Computed values

Compound  Space group  Functional  Result  expt.
BaCdS2  No. 156  DFT (r2SCAN)  mean atomic volume 29.8 Å^3/atom  BaCdS2 (Pnma): volume = 26.38 Å³/atom (diffraction)
Cs2CuNbSe4  No. 70  DFT (PBE)  mean atomic volume 35.5 Å^3/atom  volume = 33.39 Å³/atom (293 K, diffraction)
LiCrGeO4  No. 74  r2SCAN+U  ΔEf -2.24 eV per atom  -
Sm2RhAu  Fm-3m  DFT (PBE)  ΔEf -0.74 eV per atom  -
CrMoF6  No. 225  r2SCAN+U  site magnetic moment (max.) 2.38 Bohr magnetons; magnetization 0.00 T; ferromagnetic stabilization energy relative to the lowest competing magnetic order -80 meV per magnetic atom  -
ThZr2H7  No. 109  DFT (r2SCAN)  magnetic moment per atom 0.00 μB per atom  -
SeOF2  Ama2  DFT (r2SCAN)  calculated bandgap energy 4.89 eV  -
Pb2O(OH)I  No. 12  r2SCAN+rVV10  magnetic moment per atom 0.00 μB per atom  -
Gd2S3  No. 62  hybrid DFT (HSE06)  ΔEf -2.28 eV per atom  -
MgAl2GeO6  No. 2  DFT (r2SCAN)  modulus of elasticity in shear 132 GPa; elastic modulus 331 GPa  -
K2LiYH5  No. 129  DFT (PBE)  mass density 2.18 g/cm^3; decomposition energy ΔEd (compound minus competing phases) 21 meV per atom; cohesive energy 2.50 eV per atom; N(EF) 0.09 per eV per atom  -
BaAl4Te7  No. 31  DFT (r2SCAN)  high-frequency dielectric constant ε∞ (r2SCAN) 6.91  -
CaNi2O4  No. 74  r2SCAN+U  mean atomic volume 11.5 Å^3/atom  -
MnOF  No. 62  DFT (PBE)  mean atomic volume 13.5 Å^3/atom  -
rhombohedral FeF3  -  DFT (PBE)  site magnetic moment (max.) 3.82 Bohr magnetons; magnetization 0.00 T; ferromagnetic stabilization energy relative to the lowest competing magnetic order -285 meV per magnetic atom  ordered moment = 4.45 μB (rhombohedral, for Fe, neutron diffraction), saturation magnetisation = 0.00402 T (300 K, weak ferromagnetic moment)
Sr2Cd(CN)6  C2  DFT (r2SCAN)  mass density 2.51 g/cm^3; decomposition energy ΔEd (compound minus competing phases) 378 meV per atom; cohesive energy 5.42 eV per atom  -